Calculated properties

When trigonal CuInBr₄ (space group P3̄) is calculated with r2SCAN+rVV10, the volume is 27.7 Å³/atom.

We ran r2SCAN+DMFT at 600 K with a fixed double counting on tetragonal LiFe₄N₄ (space group P4̄) and found that its magnetic ions' share of the states at the poorer edge of the gap by DMFT, taken as 0 if there is no gap or a wide band sets it is 0.00 %.

We ran r2SCAN+rVV10 on trigonal InThMo₂N₅ (space group P3) and found that its energy of formation is -0.81 eV/atom.

We ran r2SCAN on monoclinic PdRu₂O₄ (space group Pm) and found that its energy of formation is -0.97 eV/atom.

We ran r2SCAN on transjordanite (Ni₂P) and found that its shear modulus is 43 GPa and its Young's modulus is 120 GPa.

When orthorhombic Zr₂Au₃ (space group Cmcm) (without spin polarization) is calculated with r2SCAN, the volume is 19.3 Å³/atom.

We ran r2SCAN+rVV10 on tetragonal Au₂Sn₂O₃ (space group P4/nmm) and found that its volume is 14.0 Å³/atom.

We ran r2SCAN on monoclinic Sr₂Pd₂O₅ (space group P2₁/m) and found that its density is 6.43 g/cm³ and its cohesive energy is 4.57 eV/atom.

We ran r2SCAN on triclinic Cr₂InSi (space group P1̄) and found that its volume is 16.2 Å³/atom.

When Sc(AsF6)F2 (space group P-1) is calculated with r2SCAN, the net moment is 0.00 μB/atom.

We ran r2SCAN+U on VO2 (space group F-43m) and found that its largest atomic moment is 1.23 μB, its magnetisation is 0.17 T and its lead of parallel spins over the best other order is 10 meV per magnetic atom.

We ran r2SCAN on orthorhombic TiNb₄Te₂S₆ (space group Cmce) and found that its computed band gap is 0.00 eV.

We ran r2SCAN on tetragonal NdMnSbO (space group P4/nmm) and found that its energy of formation is -1.93 eV/atom.

When InTiO (space group P-1) is calculated with r2SCAN, the energy of formation is -1.82 eV/atom.

When hexagonal RbN (space group P6̄2m) is calculated with r2SCAN, the density is 3.50 g/cm³, the energy above competing phases is 120 meV/atom and the cohesive energy is 2.79 eV/atom.

When cubic CrAs (space group P2₁3) (without spin polarization) is calculated with r2SCAN, the volume is 13.3 Å³/atom. Experimentally, CrAs (Pnma) has a volume of 15.57 Å³/atom (diffraction).